At the r2SCAN+rVV10 level, Be1 I1 Ni1 (space group P4/nmm, no. 129) shows a magnetic moment per atom of 0.00 μB per atom.
At the DFT-r2SCAN level, La1 Pt1 Sn1 (space group Imm2, no. 44) shows a magnetic moment per atom of 0.00 μB per atom.
According to DFT-PBEsol, I2 Pb7 Te6 (space group P1, no. 1) has a magnetic moment per atom of 0.00 μB per atom.
At the DFT-r2SCAN level, Ba4 Ca1 Sn3 (space group I4/mcm, no. 140) shows a magnetic moment per atom of 0.00 μB per atom.
At the DFT-r2SCAN level, Fe1 Mn1 Ta2 (space group P4/mmm, no. 123) shows a magnetic moment per atom of 0.22 μB per atom.
According to DFT-HSE06, Cu1 F6 Fe1 K1 (space group Cc, no. 9) has a magnetic moment per atom of 0.00 μB per atom.
At the DFT-PBEsol level, K1 Nb1 O6 W1 (space group Pmn2$_{1}$, no. 31) shows a magnetic moment per atom of 0.00 μB per atom.
At the DFT-r2SCAN level, Li3 Nb2 O4 Pd1 (space group R$\bar{3}$m, no. 166) shows a magnetic moment per atom of 0.00 μB per atom.
At the DFT-r2SCAN level, InBr (space group P4mm) shows a magnetic moment per atom of 0.00 μB per atom.
At the DFT-r2SCAN level, Be1 N2 Sr2 (space group I4/mmm, no. 139) shows a magnetic moment per atom of 0.00 μB per atom.
According to r2SCAN+rVV10, La1 O4 Pa1 (space group I4$_{1}$/amd, no. 141) has a magnetic moment per atom of 0.00 μB per atom.
At the DFT-r2SCAN level, F6 Na2 Pu1 (space group Immm, no. 71) (remark: the magnetic order is undecided) shows a magnetic moment per atom of 0.44 μB per atom.
According to DFT-PBE, Au1 Ge1 Tb1 (space group P6$_{3}$mc, no. 186) (remark: 4f moments left out) has a magnetic moment per atom of 0.00 μB per atom.
According to DFT-r2SCAN, F3 Li1 O1 Ti1 (space group P2$_{1}$, no. 4) has a magnetic moment per atom of 0.00 μB per atom.
At the DFT-HSE06 level, Ar1 B2 Be1 F2 O3 (space group R32, no. 155) shows a magnetic moment per atom of 0.00 μB per atom.
According to r2SCAN+rVV10, Ag2GeTe3 (space group Cmc21) has a magnetic moment per atom of 0.00 μB per atom.
According to r2SCAN+rVV10, Cr1 Cs1 F3 (space group Cc, no. 9) has a magnetic moment per atom of 0.00 μB per atom.
At the DFT-r2SCAN level, Ag2 Fe1 O3 (space group C2, no. 5) shows a magnetic moment per atom of 0.00 μB per atom.
At the DFT-r2SCAN level, Mo1 O5 Tl4 (space group P2$_{1}$, no. 4) shows a magnetic moment per atom of 0.00 μB per atom.
At the DFT-PBE level, In5 Np3 Ru4 (space group P4/mmm, no. 123) shows a magnetic moment per atom of 0.77 μB per atom.
According to r2SCAN+rVV10, CsBiSe2 (space group C2/c) has a magnetic moment per atom of 0.00 μB per atom.
According to DFT-r2SCAN, Ba5 Ge2 Ir1 (space group Fmmm, no. 69) has a magnetic moment per atom of 0.00 μB per atom.
At the r2SCAN+rVV10 level, Al1 Ge1 Se1 (space group P6$_{3}$mc, no. 186) shows a magnetic moment per atom of 0.00 μB per atom.
At the DFT-PBE level, B2 Fe1 Mn1 (space group P2$_{1}$/m, no. 11) shows a magnetic moment per atom of 0.80 μB per atom. Experiment gives B2 Fe1 Mn1 (alloy, Pnma) a saturation moment per atom of 0.6816 μB (magnetometry).